Calculated properties

Mg2SiSe6S, 2D form, -0.75% biaxial strain in its plane; r²SCAN (remark: doubtful: the cells may differ in a second way, such as a distortion that only some of them made, so their differences needn't come from the stated change); electron affinity (EA): 5.0 eV
WMoO6 in P4mm, +2% biaxial strain in the (001) plane, other dimensions held; r²SCAN (remark: doubtful); mean nearest-neighbor separation: 1.829 angstrom; shortest Mo–neighbor distance in the first coordination shell: 1.709 angstrom
LaScO3 (lanthanum scandate) in P2/m, #10; rev-vdW-DF2; orientationally averaged effective hole mass (harmonic average): 1.587 m_e
LaIr3Si2 in P6/mmm, #191, -1% biaxial strain in the (0001) plane; r²SCAN (remark: doubtful); density of electronic states g(E) within roughly 0.2 eV on either side of the Fermi level: 0.308 states/eV per atom
Sc2GaAlO6 in Cm, #8, -0.5% uniaxial strain along [100]; PBEsol (remark: doubtful); orientationally averaged effective hole mass (harmonic average): 3.663 m_e
PbO, sheet; WC; calculated bandgap: 2.7 eV
SnPb3Ge4 in Pmm2, #25; PBEsol; mean atomic volume: 31 Å³/atom
ordered Hf0.5Zr0.5Mo2 in F-43m, #216, at 10 GPa; PBEsol; a-axis length: 7.403 angstrom; mass per unit volume: 10.70 g/cc; mean nearest-neighbor separation: 2.768 angstrom; shortest Zr–neighbor distance in the first coordination shell: 3.069 angstrom; maximum first-shell Zr–neighbour separation r_max: 3.206 angstrom; volumetric strain: -4.345 %
PbZrO2Se in P4/mmm, at 10 GPa; PW91; mean atomic volume: 18 Å³/atom
PbTiCSn in Pmm2, #25, at 2 GPa; r²SCAN; density of electronic states g(E) within roughly 0.2 eV on either side of the Fermi level: 0.529 states/eV per atom
TaNO in C2/m, #12, +2% biaxial strain in the (001) plane; PBEsol; a-axis length: 13.29 angstrom; b-axis length: 3.928 angstrom; lattice parameter c: 6.632 angstrom; mass per unit volume: 8.522 g/cc; mean nearest-neighbor separation: 1.955 angstrom; shortest Ta–neighbor distance in the first coordination shell: 1.907 angstrom [observed: TaNO (C2/m): a = 12.931, b = 3.874, c = 6.698 Å (powder X-ray diffraction, on the paper's own axes)]
Al3AsSb2 in P3m1, -3% biaxial strain in the (10-10) plane, other dimensions held; revTPSS; orientationally averaged effective hole mass (harmonic average): 0.229 m_e; strain energy per atom: 23.24 meV/atom; mean in-plane stress σ∥ (positive = tensile): -4.795 GPa
MgZnO2 in P3m1, +2.4% biaxial strain in the (0001) plane; PBE; strain along the (0001) plane normal: -2.794 %
VPtS4 in P2/m, #10; LDA; net magnetization: 0.2 Bohr magnetons per atom
Na2MgGeO4 in C2/m, #12; PBEsol; a-axis length: 10.81 angstrom; b-axis length: 2.989 angstrom; lattice parameter c: 5.177 angstrom; mass per unit volume: 4.172 g/cc; mean nearest-neighbor separation: 2.044 angstrom; lattice angle β of the conventional cell: 100.1 °
rock-salt scandium nitride in Fm-3m, #225; PBEsol; incompressibility: 214 GPa [observed: bulk modulus = 221 GPa (powder, synchrotron XRD in a diamond anvil cell to 53.9 GPa)]
Ga2NP in Cm, #8, +2% uniaxial strain along [100]; PBEsol; mean atomic volume: 15 Å³/atom
NiAgPt2 in R-3m, #166, on the lattice of NiAgCu2; WC; net magnetization: 0.2 Bohr magnetons per atom
SnCO4 in I-4, #82, +2.4% biaxial strain in the (001) plane; PBE0@PBE; calculated minimum vertical band gap: 5.549 eV
MnFeAl2 in P4/mmm, #123, -0.5% uniaxial strain along [100]; PBE; net magnetization: 0.6 Bohr magnetons per atom [observed: unstrained MnFeAl2 (alloy, Pm-3m): saturation moment per atom = 0.44 μB (2 K, SQUID)]
Hg3S2Te in C2, #5, P1 order with 13% unlike pairs; r2SCAN+D3(BJ); orientationally averaged effective hole mass (harmonic average): 0.850 m_e
ordered TiSi0.5Ge0.5 in P-6m2, #187, -2.4% biaxial strain in the (0001) plane, other dimensions held; PBEsol; mean Fermi speed: 3.007 10⁵ m/s; strain energy per atom: 14.55 meV/atom; mean in-plane stress σ∥ (positive = tensile): -5.738 GPa
Ba5Ti4VO15 in Cmmm; r²SCAN; largest single-site spin moment (m_max): 1.000 Bohr magnetons
Ba2ZrSnO6 in P4/mmm, -2.4% biaxial strain in the (001) plane; LDA; strain energy per atom: 20.39 meV/atom; mean in-plane stress σ∥ (positive = tensile): -10.16 GPa
AlN (aluminum nitride) in F-43m, #216; HSE06; calculated minimum vertical band gap: 5.495 eV [observed: AlN (F-43m): smallest direct gap = 5.93 eV (film, spectroscopic ellipsometry)]
TiPtSi in Pnma, +1.2% biaxial strain in the (100) plane; MACE-MPA-0 (machine-learned potential); strain energy per atom: 4.418 meV/atom; mean in-plane stress σ∥ (positive = tensile): 3.869 GPa
YGa3 in Pm-3m, #221; PBEsol; density of electronic states g(E) within roughly 0.2 eV on either side of the Fermi level: 0.397 states/eV per atom
B2NP in Cm; SevenNet-0+D3(BJ) (machine-learned potential); softest optical mode frequency at q = 0 (negative if unstable): 191.3 cm-1
beta-ZrSi in Cmcm, -1.5% biaxial strain in the (010) plane; LDA; mean atomic volume: 16 Å³/atom [observed: unstrained ZrSi (Cmcm): volume = 17.49 Å³/atom (diffraction)]
La2AsF2Cl in P4mm, #99; PET-MAD-S 1.6 (machine-learned potential); elastic stiffness c44: 26.62 GPa
Pd2Ni2GeSi3 in Pm, #6, +1% biaxial strain in the (001) plane; AM05; mean atomic volume: 14 Å³/atom
La2Pd4Ga3Al3 in P6/mmm, #191, +1% biaxial strain in the (10-10) plane; PET-OMat-S (machine-learned potential); mean atomic volume: 19 Å³/atom